Calculated properties

| Compound | Symmetry | System | Method | Remark | Result | experimental value |
|---|---|---|---|---|---|---|
| MoTa₇ | I4/mmm | biaxially strained by +1% in the (001) plane | r²SCAN | - | lattice constant a 4.694 angstrom; lattice constant c 12.98 angstrom; calculated density 15.82 g/cc; average nearest-neighbor distance 2.839 angstrom; minimum first-shell distance around Ta 2.833 angstrom; largest Ta–ligand distance in the first coordination shell 3.319 angstrom | - |
| Mn2GeSe4 | I-42m | - | LDA | - | computed energy gap 0.53 eV | - |
| TlSe-type In₀.₅Ga₀.₅Se | - | under uniaxial strain of +1.6% in the [110] direction | HISS | - | volume 26.2 Å^3/atom | - |
| Au₂PbSn₃ | Pn3̄m | - | PBEsol | - | wavenumber of the lowest-lying optical phonon at the Brillouin zone centre (negative if imaginary) 30.03 cm-1 | - |
| Rh5Co | P2/m | spins up-up-down | MS-B86bl | - | net spin moment 0.15 μB/atom | - |
| octafluoronaphthalene (C₁₀F₈) | - | - | r2SCAN+D3(BJ) | - | calculated density 2.091 g/cc; average nearest-neighbor distance 1.339 angstrom; lattice constant a 8.925 angstrom; lattice parameter b 6.121 angstrom; lattice constant c 8.738 angstrom; β (conventional cell) 115.1 degrees | - |
| Hf2NiSi2 | C2/m | +2.4% biaxial strain in the (001) plane | r²SCAN | - | mean density of states in a window of roughly ±0.2 eV centred on EF 0.442 states/eV per atom; energy relative to the unstrained structure 14.18 meV/atom; average in-plane stress (tensile positive) 6.299 GPa | - |
| CuMnRbTe₂ | I4̄m2 | under uniaxial strain of +2.4% in the [001] direction | SCAN+rVV10 | - | volume 28.6 Å^3/atom | - |
| nitrosyl chloride | Pnma | - | HSE06+D3 | - | largest O–ligand distance in the first coordination shell 1.113 angstrom | - |
| triclinic silver dimolybdate | - | - | PBEsol | - | lattice constant a 5.998 angstrom; lattice parameter b 7.413 angstrom; lattice constant c 7.590 angstrom; calculated density 5.863 g/cc; average nearest-neighbor distance 1.861 angstrom | a = 6.097, b = 7.507, c = 7.678 Å (295 K, powder XRD, on the paper's own axes) |
| LaRu₂Si | Cmcm | - | r2SCAN+rVV10 | - | mean density of states in a window of roughly ±0.2 eV centred on EF 0.566 states/eV per atom | - |
| Cu₃Ti₂ | Cmcm | - | MACE-MPA-0 (machine-learned potential) | - | G_VRH 37.54 GPa; VRH Young's modulus 102.2 GPa; polycrystalline Poisson's ratio ν (Hill average) 0.361; polycrystalline longitudinal sound velocity 5.042 km s⁻¹; aggregate shear-wave velocity VS 2.349 km s⁻¹; ΘD (elastic) 326.9 K | - |
| Ca₄MgTe₅ | R3̄m | - | GW (G0W0 from PBE) | - | computed direct gap Eg,dir 3.523 eV | - |
| C₁₀H₈Cl₂AuI₂N₂ | P1̄ | - | HSE06+D3(BJ) | doubtful: a missing or small moment may come from starting with too little spin, or none | mean density of states in a window of roughly ±0.4 eV centred on EF 0.104 states/eV per atom | - |
| AcMnO₆Te | P3̄1c | - | BEEF-vdW | - | net spin moment 0.44 μB/atom | - |
| BaAu3Cu2 | P6/mmm | - | PBEsol | - | bulk modulus B0 100 GPa | - |